First-principles data

- trigonal AgHgVF6 (P-31c, No. 163): PBE+U lattice parameter a 5.823 angstrom, lattice parameter c 9.342 angstrom
- Pb2SSe (P4/nmm), -0.8% uniaxial strain along [001]: r²SCAN lattice parameter a 4.301 angstrom, lattice parameter c 12.08 angstrom, D_calc 7.808 g/cm3, ⟨d_NN⟩ 2.976 angstrom, minimum distance from Pb to its nearest neighbors 2.941 angstrom, longest Pb–X distance (X = first-shell neighbor) 3.095 angstrom
- cubic Cr2CoGa (Fm-3m, No. 225): GGA-PBE lattice parameter a 5.910 angstrom, D_calc 7.487 g/cm3, ⟨d_NN⟩ 2.559 angstrom, minimum distance from Co to its nearest neighbors 2.559 angstrom, longest Co–X distance (X = first-shell neighbor) 2.559 angstrom
- orthorhombic NbCoCu (Imma, No. 74), uniaxial [001] strain of -2.4%: r²SCAN lattice parameter a 4.771 angstrom, lattice parameter b 4.886 angstrom, lattice parameter c 6.827 angstrom, D_calc 8.989 g/cm3, ⟨d_NN⟩ 2.530 angstrom, minimum distance from Nb to its nearest neighbors 2.790 angstrom
- orthorhombic Pt3Ni3Al2 (Pmmm, No. 47): GGA-PBE lattice parameter a 3.641 angstrom, lattice parameter b 3.838 angstrom, lattice parameter c 7.594 angstrom, D_calc 12.76 g/cm3, ⟨d_NN⟩ 2.584 angstrom, minimum distance from Al to its nearest neighbors 2.567 angstrom
- NiAs-type TiAs, +0.8% equibiaxial strain in (0001): r²SCAN lattice parameter a 3.700 angstrom, lattice parameter c 5.996 angstrom, D_calc 5.737 g/cm3, ⟨d_NN⟩ 2.610 angstrom, minimum distance from Ti to its nearest neighbors 2.610 angstrom, longest Ti–X distance (X = first-shell neighbor) 2.610 angstrom [measured: unstrained TiAs (β, NiAs type, P63/mmc): a = 3.64, c = 6.15 Å]
- low-temperature orthorhombic La2CuO4: GGA-PBE lattice parameter a 5.339 angstrom, lattice parameter b 13.13 angstrom, lattice parameter c 5.594 angstrom, D_calc 6.867 g/cm3, ⟨d_NN⟩ 2.158 angstrom [measured: a = 5.37, b = 13.15, c = 5.406 Å (diffraction, on the paper's own axes), density = 7.03 g/cm³ (single crystal, annealed in N2)]
- CaCu5-type LaNi5 (P6/mmm, No. 191), -1% equibiaxial strain in (0001): GGA-PBEsol lattice parameter a 4.865 angstrom, lattice parameter c 3.947 angstrom, D_calc 8.874 g/cm3, ⟨d_NN⟩ 2.487 angstrom, minimum distance from La to its nearest neighbors 2.809 angstrom, longest La–X distance (X = first-shell neighbor) 3.132 angstrom [measured: unstrained LaNi5 (P6/mmm): a = 5.017, c = 3.986 Å (polycrystal), density = 8.3 g/cm³]
- Mo2Se3Te (Imm2), -1.5% biaxial strain in the (010) plane: r2SCAN+D3(BJ) lattice parameter a 3.309 angstrom, lattice parameter b 26.92 angstrom, lattice parameter c 5.723 angstrom, D_calc 7.250 g/cm3, ⟨d_NN⟩ 2.549 angstrom, minimum distance from Se to its nearest neighbors 2.512 angstrom
- orthorhombic Ru2IrNi (Pmm2, No. 25), uniaxial [100] strain of +1.5%: GGA-PBEsol lattice parameter a 2.724 angstrom, lattice parameter b 4.178 angstrom, lattice parameter c 4.561 angstrom, D_calc 14.49 g/cm3, ⟨d_NN⟩ 2.569 angstrom, minimum distance from Ir to its nearest neighbors 2.557 angstrom
- orthorhombic Ni2GeSi (Pmc21, No. 26), +1% equibiaxial strain in (010): GGA-PBEsol lattice parameter a 3.455 angstrom, lattice parameter b 5.568 angstrom, lattice parameter c 5.232 angstrom, D_calc 7.198 g/cm3, ⟨d_NN⟩ 2.298 angstrom, minimum distance from Ge to its nearest neighbors 2.323 angstrom
- orthorhombic AgCu3In2 (Amm2, No. 38): GGA-PBEsol lattice parameter a 4.580 angstrom, lattice parameter b 4.604 angstrom, lattice parameter c 8.862 angstrom, D_calc 9.386 g/cm3, ⟨d_NN⟩ 2.658 angstrom, minimum distance from Ag to its nearest neighbors 2.619 angstrom
- orthorhombic DyNi2Ga (Pnma, No. 62): GGA-PBE lattice parameter a 7.128 angstrom, lattice parameter b 6.539 angstrom, lattice parameter c 5.520 angstrom
- Co2Ni2VGe (P3m1), at 5 GPa: GGA-PBEsol lattice parameter a 3.928 angstrom, lattice parameter c 4.849 angstrom, D_calc 9.195 g/cm3, ⟨d_NN⟩ 2.365 angstrom, ⟨d⟩ from the V site to its 14 NNs 2.570 angstrom
- Cs2LiLaCl6 (P4/mmm): GGA-PBE lattice parameter a 7.587 angstrom, lattice parameter c 5.631 angstrom, D_calc 3.199 g/cm3, ⟨d_NN⟩ 2.910 angstrom, minimum distance from Cs to its nearest neighbors 3.794 angstrom, longest Cs–X distance (X = first-shell neighbor) 3.889 angstrom [measured: Cs2LiLaCl6 (elpasolite, Fm-3m): density = 3.3 g/cm³ (single crystal, Ce-doped)]
- tetragonal PdO2 (I41/amd, No. 141), uniaxial [001] strain of -1%: GGA-PBE lattice parameter a 3.986 angstrom, lattice parameter c 9.672 angstrom, D_calc 5.983 g/cm3, ⟨d_NN⟩ 1.980 angstrom, minimum distance from O to its nearest neighbors 1.980 angstrom, longest O–X distance (X = first-shell neighbor) 2.040 angstrom [measured: unstrained PdO2 (rutile, P42/mnm): density = 7.44 g/cm³ (powder, pycnometric)]
- orthorhombic W10GeSi5 (Fmm2, No. 42), uniaxial [010] strain of +3.6%: GGA-PBEsol lattice parameter a 4.893 angstrom, lattice parameter b 14.09 angstrom, lattice parameter c 13.51 angstrom, D_calc 14.63 g/cm3, ⟨d_NN⟩ 2.522 angstrom, minimum distance from Si to its nearest neighbors 2.447 angstrom
- orthorhombic Mo2Re (Fmmm, No. 69), -2% equibiaxial strain in (001): GGA-PBEsol lattice parameter a 3.039 angstrom, lattice parameter b 4.319 angstrom, lattice parameter c 13.48 angstrom, D_calc 14.20 g/cm3, ⟨d_NN⟩ 2.640 angstrom, minimum distance from Mo to its nearest neighbors 2.640 angstrom
- monoclinic InGa2Al2Sb5 (Cm, No. 8), +1.6% equibiaxial strain in (010): GGA-PBE lattice parameter a 15.01 angstrom, lattice parameter b 4.421 angstrom, lattice parameter c 11.09 angstrom, D_calc 4.754 g/cm3, ⟨d_NN⟩ 2.729 angstrom, minimum distance from Ga to its nearest neighbors 2.713 angstrom
- NdHoFeSi2 (C2/m): GGA-PBE lattice parameter a 10.69 angstrom, lattice parameter b 4.168 angstrom, lattice parameter c 10.10 angstrom, angle β between the conventional lattice vectors a and c 119.1 degrees
- tetragonal SrCaRu2O6 (I-42m, No. 121), +1% equibiaxial strain in (001): GGA-PBEsol lattice parameter a 5.479 angstrom, lattice parameter c 7.714 angstrom, D_calc 6.107 g/cm3, ⟨d_NN⟩ 2.054 angstrom, minimum distance from Ru to its nearest neighbors 1.928 angstrom, longest Ru–X distance (X = first-shell neighbor) 1.994 angstrom
- trigonal InGa3Al2N6 (P3m1, No. 156), -0.75% equibiaxial strain in (0001): GGA-PBEsol lattice parameter a 3.186 angstrom, lattice parameter c 15.80 angstrom, D_calc 5.522 g/cm3, ⟨d_NN⟩ 1.933 angstrom, minimum distance from N to its nearest neighbors 1.868 angstrom, longest N–X distance (X = first-shell neighbor) 2.168 angstrom
- monoclinic Rb2Sb2Co2O7 (C2/m, No. 12): PBE+U lattice parameter a 10.12 angstrom, lattice parameter b 5.967 angstrom, lattice parameter c 8.643 angstrom, angle β between the conventional lattice vectors a and c 93.50 degrees
- monoclinic HfTiO4 (P21, No. 4), uniaxial [100] strain of +0.5%: GGA-PBE lattice parameter a 5.031 angstrom, lattice parameter b 5.053 angstrom, lattice parameter c 5.188 angstrom, D_calc 7.419 g/cm3, ⟨d_NN⟩ 1.993 angstrom, minimum distance from Ti to its nearest neighbors 1.872 angstrom [measured: unstrained HfTiO4 (Pbcn): density = 7.21 g/cm³]
- cubic Tm4CrGa6Sn6 (Im-3m, No. 229): GGA-PBE lattice parameter a 9.047 angstrom
- trigonal Bi5SbSe2Te7 (P3m1, No. 156), +1% equibiaxial strain in (0001): r2SCAN+D3(BJ) lattice parameter a 4.360 angstrom, lattice parameter c 30.47 angstrom, D_calc 7.341 g/cm3, ⟨d_NN⟩ 3.053 angstrom, minimum distance from Se to its nearest neighbors 2.903 angstrom, longest Se–X distance (X = first-shell neighbor) 3.115 angstrom
- rhombohedral InGa4Al3Sb8 (R3m, No. 160), at 2 GPa: GGA-PBEsol lattice parameter a 4.324 angstrom, lattice parameter c 84.63 angstrom, D_calc 5.267 g/cm3, ⟨d_NN⟩ 2.633 angstrom, minimum distance from Al to its nearest neighbors 2.639 angstrom, longest Al–X distance (X = first-shell neighbor) 2.644 angstrom
- tetragonal Ba2ZrPbO6 (P4/mmm, No. 123), +3% equibiaxial strain in (001): GGA-PBE lattice parameter a 4.423 angstrom, lattice parameter c 8.418 angstrom, D_calc 6.747 g/cm3, ⟨d_NN⟩ 2.324 angstrom, minimum distance from Zr to its nearest neighbors 2.050 angstrom, longest Zr–X distance (X = first-shell neighbor) 2.211 angstrom
- Sc2InN3 (I4/mmm), -0.75% uniaxial strain along [001]: GGA-PBE lattice parameter a 3.243 angstrom, lattice parameter c 13.73 angstrom, D_calc 5.676 g/cm3, ⟨d_NN⟩ 2.231 angstrom, minimum distance from Sc to its nearest neighbors 2.201 angstrom, longest Sc–X distance (X = first-shell neighbor) 2.307 angstrom
- ZnGeN2 (R3m), -2% uniaxial strain along [0001]: GGA-PBEsol lattice parameter a 3.197 angstrom, lattice parameter c 15.44 angstrom, D_calc 6.050 g/cm3, ⟨d_NN⟩ 1.868 angstrom, minimum distance from Zn to its nearest neighbors 1.953 angstrom, longest Zn–X distance (X = first-shell neighbor) 2.049 angstrom
- orthorhombic VAsCl (Amm2, No. 38): PBE+D3(BJ) lattice parameter a 13.22 angstrom, lattice parameter b 3.119 angstrom, lattice parameter c 5.136 angstrom, D_calc 5.059 g/cm3, ⟨d_NN⟩ 2.473 angstrom, minimum distance from As to its nearest neighbors 2.568 angstrom
- orthorhombic NbTi3C4 (Pmmm, No. 47), -2.4% equibiaxial strain in (001): GGA-PBEsol lattice parameter a 2.998 angstrom, lattice parameter b 4.232 angstrom, lattice parameter c 6.218 angstrom, D_calc 5.990 g/cm3, ⟨d_NN⟩ 2.116 angstrom, minimum distance from Ti to its nearest neighbors 2.116 angstrom